DFT results

DFT (LDA) gives V2Ta (P-3m1, trigonal) (in the V2W lattice) an electronic DOS in a window of about ±0.2 eV centered on the Fermi energy of 1.453 states/eV per atom and an average Fermi velocity of 3.152 10⁵ m/s.
DFT-PBEsol predicts that Ti4ZnInO2 (P-6m2, hexagonal) (biaxially strained by -2.4% in the (10-10) plane) (remark: without LO-TO splitting) has a highest Γ-point phonon frequency of 535 cm-1.
DFT-PBEsol gives PtF4 (Fdd2, orthorhombic) a cell volume per atom of 13 Å3/atom. As measured, it has a volume of 12.71 Å³/atom (293 K, diffraction).
PET-OMAD-S (machine-learned potential) predicts that ordered Cd0.75Zn0.25Te (P-4m2, tetragonal) has an elastic tensor component C44 of 22.03 GPa, a VRH Poisson's ratio of 0.334, a speed of sound (longitudinal, polycrystalline) of 3.286 km s⁻¹, a polycrystalline shear wave velocity of 1.639 km s⁻¹ and a θD from elastic constants of 171.4 K.
DFT-PBEsol predicts that CaMgLa2 (Pmm2, orthorhombic) has a bulk modulus of 26 GPa.
optB88-vdW gives Si5C3Ge2 (I-4m2) (-1.6% biaxial strain in the (001) plane) an electronic DOS in a window of about ±0.2 eV centered on the Fermi energy of 0.202 states/eV per atom.
PET-MAD-S 1.6 (machine-learned potential) predicts that CsKCdS2 (P3m1, trigonal) has a softest optical mode frequency at q = 0 (negative if unstable) of -30.43 cm-1.
hybrid DFT (HSE06) gives LiGaS2 (I-42d) a theoretical direct gap Eg,dir of 4.220 eV. As measured, LiGaS2 (orthorhombic Pna21) has a band gap of 4.15 eV (single crystal, optical absorption).
rev-vdW-DF2 predicts that Ta5Al (Cmmm, orthorhombic) has an electronic DOS in a window of about ±0.2 eV centered on the Fermi energy of 0.951 states/eV per atom.
G0W0+BSE predicts that Cs2AgBiCl6 double perovskite (Fm-3m, cubic) has a binding energy E_bind of the lowest momentum-direct exciton of 0.828 eV and an index of refraction at 589 nm (excitons included) of 1.996.
HISS gives Mn8N (Fm-3m, cubic) an electronic DOS in a window of about ±0.2 eV centered on the Fermi energy of 0.423 states/eV per atom, an electron spin polarization in an energy window around EF of -50.15 % and a highest spin moment of any atom of 4.537 μB.
hybrid DFT (HSE06) gives Sr2ZnO2Br2 (C2/m, monoclinic) ((100) in-plane biaxial strain of +1%, no out-of-plane cell relaxation) a theoretical direct gap Eg,dir of 5.092 eV.
DFT (r2SCAN) predicts that Be4Se3O (P-43m, cubic) has an average electron effective mass of 0.39 mₑ.
DFT-PBEsol predicts that Mg2LaInSi (I4mm, tetragonal) has a cell volume per atom of 23 Å3/atom.
hybrid DFT (HSE06) predicts that ordered GaP0.5As0.25Sb0.25 (I-42m, tetragonal) has a theoretical direct gap Eg,dir of 1.359 eV.
DFT (LDA) gives SiTe2 (Ibam, orthorhombic) a cell volume per atom of 31 Å3/atom.
OFR2 predicts that Zn5GaSn (P4/mmm, tetragonal) has a cell volume per atom of 17 Å3/atom.
DFT (r2SCAN) gives LaAsS2 (Cm) a θD from elastic constants of 193.8 K.
PET-OMAD-S (machine-learned potential) predicts that WRuSiGe3 (Cm, monoclinic) has a bulk modulus of 176 GPa.
HSE06+D3(BJ) predicts that ZrSn2S4Se2 (P3m1) (at 2 GPa) has a theoretical direct gap Eg,dir of 1.751 eV.
rVV10 predicts that Hf2GeS4Se2 (Cm) (-1.5% uniaxial strain along [010], other dimensions held) has a strain energy Es of 2.087 meV/atom and a uniaxial stress (tension positive) of -1.895 GPa.
DFT-PBEsol predicts that MgScZn4 (Pmmm, orthorhombic) has a bulk modulus of 75 GPa.
DFT-PBEsol gives Ba4TeO3 (Pm-3m, cubic) an E_form of -1.9 eV atom⁻¹.
B3LYP predicts that RbNaMgO2 (C2/c, monoclinic) (biaxially strained by +3% in the (001) plane) has a theoretical direct gap Eg,dir of 4.289 eV, a strain energy Es of 7.610 meV/atom and a direction-averaged in-plane stress σip (positive for tension) of 2.523 GPa.